First-principles data

FeCo2 (space group P-3m1), (11-20) surface, 6.2 Å film | revPBE | vacuum work function: 4.16 eV
CrB-type calcium monosilicide, Ga_Si, 1-in-16 replacement | PBEsol | substitution energy E_sub: 0.12 eV
Mo3CrN4 (space group P-6m2, No. 187) | r2SCAN | density of states N(E) averaged over approximately EF ± 0.4 eV: 0.533 states/eV per atom
RbKLa2Mg4O8 (space group I4/mmm, No. 139) | PBE (remark: doubtful: it includes the strain energy of another functional's geometry) | formation enthalpy: -2.24 eV atom⁻¹
In4GaP5(100) surface (space group Imm2, No. 44), 8.2 Å thick film | PBEsol | valence band maximum below the vacuum level: 5.26 eV
GaAlSb2(11-20) surface (space group R3m, No. 160), 6.5 Å thick film | PBEsol | surface formation energy: 0.62 J/m²
RhCuAl2(110) surface (space group P4/mmm, No. 123), 6.3 Å thick film | LDA | vacuum work function: 4.76 eV
Pt6STe5 (space group Cm, No. 8) | PBEsol | formation enthalpy: -0.33 eV atom⁻¹
ScAl2As3 (space group P-6m2, No. 187) | PBEsol | density of states N(E) averaged over approximately EF ± 0.4 eV: 0.293 states/eV per atom
Ga2ScAl3B2N8 (space group Cm) | MACE-MPA-0 (machine-learned potential) | formation enthalpy: -0.98 eV atom⁻¹
In, (001) film, about 13 Å thick, with W for the outermost In | r2SCAN (remark: doubtful) | density of states N(E) averaged over approximately EF ± 0.2 eV: 0.779 states/eV per atom
TiWAsP(010) surface (space group Imm2, No. 44), 6.6 Å thick film | PBEsol | conduction band minimum below the vacuum level: 4.61 eV
cuprite (cuprous oxide) | r2SCAN | computed largest energy gap near the Fermi level: 0.827 eV | computed HOMO-LUMO gap: 0.827 eV; vs observed: band gap = 2.1 eV (direct)
1T-HfS2 (space group P-3m1), sheet, 3 layers | rev-vdW-DF2 | conduction band minimum below the vacuum level: 5.34 eV
Ta2Co (space group I4/mcm), Fe substituting for Co, under -1% of biaxial strain in the (001) plane, 25% Fe | PBE+SOC | density of states N(E) averaged over approximately EF ± 0.4 eV: 0.971 states/eV per atom
orthorhombic ZnGeN2 (space group Pna21), (100) surface, 8.2 Å film | HSE06@PBE | computed energy band gap: 2.26 eV; vs observed: bulk ZnGeN2 (Pna21): band gap = 3.2 eV (powder, diffuse reflectance at room temperature)
BaSc2HfO6 (space group Pmc21, No. 26) | PBEsol | computed energy band gap: 3.48 eV
Ba2SnPbZr4O12 (space group Amm2, No. 38) | WC (remark: doubtful: it includes the strain energy of another functional's geometry) | formation enthalpy: -2.95 eV atom⁻¹
SnSiGe2 (space group P-4m2) | PW91 | density of states N(E) averaged over approximately EF ± 0.4 eV: 0.059 states/eV per atom
Hf3Zr2N5 (space group C2/m, No. 12), neutral V_N (next to 3 Hf and 3 Zr), vs. pure elements, 30 atoms/cell | SevenNet-l3i5 (machine-learned potential) | defect formation enthalpy ΔHf: 3.14 eV
Pb3S2Se (space group P-3m1, No. 164) | LDA | formation enthalpy: -0.58 eV atom⁻¹
MoAlGe (space group P3212) | PBEsol | lattice parameter along the a axis: 4.801 Å | lattice constant c: 6.665 Å
InTe (space group I4/mmm), P substituting for Te, under +1% of biaxial strain in the (001) plane, 25% P | PBE | density of states N(E) averaged over approximately EF ± 0.4 eV: 0.367 states/eV per atom
zinc selenide(110) surface, 11.9 Å thick film | r2SCAN | computed energy band gap: 2.25 eV; vs observed: ZnSe (F-43m): band gap = 2.7 eV (p-type)
AlBAs2 (space group R3m, No. 160), neutral V_As (next to 1 B), vs. pure elements, 28 atoms/cell | LDA | defect formation enthalpy ΔHf: 1.44 eV
LaYAl2O6 (space group Imm2, No. 44), Hg_Al, 1-in-8 replacement | HSE03 | computed largest energy gap near the Fermi level: 4.011 eV | computed HOMO-LUMO gap: 0.868 eV | total magnetic moment per cell: 1 μB | largest local spin magnetic moment μ_spin: 0.242 μB
LiZn (space group Pm-3m), (110) surface, 17.2 Å film | PBE | vacuum work function: 3.37 eV
Pd4Se (space group P-421c, No. 114) | PBEsol | lattice parameter along the a axis: 5.224 Å | lattice constant c: 5.639 Å | calculated density: 10.89 g/cm^3 | average nearest-neighbor distance ⟨dNN⟩: 2.455 Å | min. internuclear distance: 2.455 Å; vs observed: a = 5.234, c = 5.647 Å (tetragonal), density = 10.74 g/cm³ (pycnometry)
Bi2Te3 (space group R-3m), sheet, 1 layer | PBE+D3(BJ) | average nearest-neighbor distance ⟨dNN⟩: 3.093 Å | vertical distance between the top and bottom atoms: 7.578 Å | lattice parameter along the a axis: 4.346 Å
Sn2S3Se (space group Cm, No. 8), ultrathin sheet, thickness 1 layer | rev-vdW-DF2 (remark: doubtful) | conduction band minimum below the vacuum level: 5.59 eV
hcp cobalt (space group P63/mmc, No. 194) | PBE | atomic volume: 10.9 Å3/atom; vs observed: volume = 11.07 Å³/atom (diffraction)
SbNiO3 (space group R3, No. 146), neutral V_Sb (site 2 of 2), 40-atom simulation cell | r2SCAN | avg. 1NN radial relaxation around the defect (+ outward, − inward): 0.002 Å | maximum host-atom displacement Δr_max: 0.319 Å